Simulation summary

- trigonal Al2PAs (space group P3m1), under biaxial strain of +2% in the (0001) plane: GFN1-xTB (tight binding) energy relative to the unstrained cell 7.652 meV/atom, mean in-plane stress, positive in tension 2.736 GPa
- monoclinic MoPtS4 (space group P2/m): PBE (remark: doubtful: it includes the strain energy of another functional's geometry) formation energy -0.47 eV per atom
- tetragonal Rb2NaBiF6 (space group P4/mmm): PET-MAD-S 1.6 (machine-learned potential) (remark: without LO-TO splitting) highest zone-center phonon 450 cm⁻¹
- K2InCoF6 (space group Fm-3m): PW91 density of states within about 0.2 eV of the Fermi level 0.898 states/eV per atom, spin polarisation near the Fermi level -93.21 %, largest spin moment on one atom 2.370 μB
- monoclinic HfSn3S3Se5 (space group Pm), under biaxial strain of -1.5% in the (001) plane: PBE+D3(BJ) volume 23.9 Å³ per atom
- rock-salt SnSb, ε_[111] = +2%, uniaxial: r2SCAN (remark: doubtful: the k-mesh, or the interpolation on it, may be too coarse) density of states within about 0.2 eV of the Fermi level 0.404 states/eV per atom, mean Fermi velocity 14.18 10⁵ m/s
- orthorhombic TaCl2I2 (space group Immm), shear strain of +6.75% between the [010] and [100] directions: rev-vdW-DF2 energy relative to the unstrained cell 3.689 meV/atom, shear stress 0.555 GPa
- hexagonal BN (space group P-6m2), ε_[11-20] = +0.5%, uniaxial: rev-vdW-DF2 volume 8.9 Å³ per atom; vs measured: unstrained BN (F-43m): volume 5.91 Å³/atom (diffraction)
- cubic CaTiO3 (space group Pm-3m): AM05 calculated band gap 1.87 eV; vs measured: CaTiO3 (perovskite, Pnma): band gap 3.56 eV
- hexagonal BTaC2 (space group P63mc): RPBE hole mass (harmonic mean over directions) 0.120 m_e
- paraelectric LiNbO3, under biaxial strain of -1% in the (0001) plane: PET-MAD-S 1.6 (machine-learned potential) volume 10.5 Å³ per atom; vs measured: unstrained LiNbO3 (R-3c): volume 10.29 Å³/atom (diffraction)
- HfGeO4 (space group I41md): PBEsol (remark: doubtful: it includes the strain energy of another functional's geometry) formation energy -2.62 eV per atom